DFT results

formula; space group; functional; remark; result; experiment
CrReO4; P-43m; PET-OMat-S (machine-learned potential); -; "arithmetic mean of the Voigt and Reuss shear moduli 18.97 GPa; VRH Young's modulus 47.12 GPa; elastic constant C11 43.56 GPa; elastic constant C12 23.90 GPa; elastic constant C44 29.40 GPa; Hill-averaged Poisson ratio 0.242"; -
Ga2Al2As3P; Fmm2; GFN1-xTB (tight binding); -; "arithmetic mean of the Voigt and Reuss shear moduli 31.47 GPa; VRH Young's modulus 81.05 GPa; energy of mixing ΔE_mix (reference states: GaAlAs₂ and GaAlP₂, both in space group P4̄m2) -18.52 meV per atom; Hill-averaged Poisson ratio 0.288; Vickers hardness HV from an empirical formula 4.752 GPa; polycrystalline longitudinal elastic wave velocity vl 5.045 km s⁻¹"; -
L12 Ni₃Cu; -; PET-OMat-S (machine-learned potential); -; "arithmetic mean of the Voigt and Reuss shear moduli 78.81 GPa; VRH Young's modulus 208.0 GPa; alloy formation energy referenced to the Fm3̄m phases of nickel and copper 38.07 meV per atom; Hill-averaged Poisson ratio 0.320; polycrystalline longitudinal elastic wave velocity vl 5.727 km s⁻¹; transverse sound velocity vt of the polycrystalline aggregate 2.948 km s⁻¹"; -
indium gallium arsenide (InGa₄As₅); Imm2; DFT (LDA); -; "arithmetic mean of the Voigt and Reuss shear moduli 41.23 GPa; VRH Young's modulus 103.3 GPa; Hill-averaged Poisson ratio 0.253; Vickers hardness HV from an empirical formula 6.226 GPa; polycrystalline longitudinal elastic wave velocity vl 4.765 km s⁻¹; transverse sound velocity vt of the polycrystalline aggregate 2.739 km s⁻¹"; -
Ag2CuIn; P3m1; PET-OMAD-S (machine-learned potential); -; "arithmetic mean of the Voigt and Reuss shear moduli 26.42 GPa; VRH Young's modulus 72.82 GPa; elastic constant C11 129.7 GPa; elastic constant C12 82.91 GPa; elastic constant C13 79.79 GPa; elastic constant C33 152.3 GPa"; -
Hg₅Mg₃Cd₂S₈TeSe; Pm; MACE-MPA-0 (machine-learned potential); -; "arithmetic mean of the Voigt and Reuss shear moduli 14.87 GPa; VRH Young's modulus 40.21 GPa; maximum phonon frequency at Γ (simulation cell) 318.2 1/cm; energy of mixing ΔE_mix (reference states: Cd₂Hg₈S₈TeSe and Cd₂Mg₈S₈TeSe, both in space group Pm) 10.87 meV per atom"; -
MnFeNi₂ intermetallic; Pmmm; MEAM (force field); not the ground state; "arithmetic mean of the Voigt and Reuss shear moduli 69.28 GPa; VRH Young's modulus 183.4 GPa"; -
magnesium silver nitride (MgAgN); Pnma; PET-OMAD-S (machine-learned potential); -; "arithmetic mean of the Voigt and Reuss shear moduli 47.56 GPa; VRH Young's modulus 125.8 GPa; Hill-averaged Poisson ratio 0.322; polycrystalline longitudinal elastic wave velocity vl 5.395 km s⁻¹; transverse sound velocity vt of the polycrystalline aggregate 2.762 km s⁻¹; Debye characteristic temperature from elastic data 392.0 K"; -
CrSn2; P6222; PET-OMat-S (machine-learned potential); -; "arithmetic mean of the Voigt and Reuss shear moduli 22.97 GPa; VRH Young's modulus 62.30 GPa; elastic constant C11 89.72 GPa; elastic constant C12 47.48 GPa; elastic constant C13 66.09 GPa; elastic constant C33 144.0 GPa"; -
SnSi2CGe2; P3m1; DFT-PBEsol; -; "arithmetic mean of the Voigt and Reuss shear moduli 56.95 GPa; VRH Young's modulus 141.1 GPa; elastic constant C11 171.9 GPa; elastic constant C12 52.71 GPa; elastic constant C13 39.89 GPa; elastic constant C33 202.9 GPa"; -
magnesium cadmium oxide (Mg₃CdO₄); Pm3̄m; DFT-PBE; -; "arithmetic mean of the Voigt and Reuss shear moduli 84.00 GPa; VRH Young's modulus 210.8 GPa; energy of mixing ΔE_mix (reference states: CdO and MgO, both in space group Fm3̄m) 133.5 meV per atom; Hill-averaged Poisson ratio 0.255; polycrystalline longitudinal elastic wave velocity vl 7.352 km s⁻¹; transverse sound velocity vt of the polycrystalline aggregate 4.216 km s⁻¹"; -
L12 FeNi3; Pm-3m; EAM (force field); -; "arithmetic mean of the Voigt and Reuss shear moduli 69.89 GPa; VRH Young's modulus 182.9 GPa; elastic constant C11 202.1 GPa; elastic constant C12 137.8 GPa; elastic constant C44 116.8 GPa; Hill-averaged Poisson ratio 0.308"; C11 = 250.8 GPa (rectangular parallelepiped resonance), C12 = 153.8 GPa (rectangular parallelepiped resonance), C44 = 124 GPa (298 K)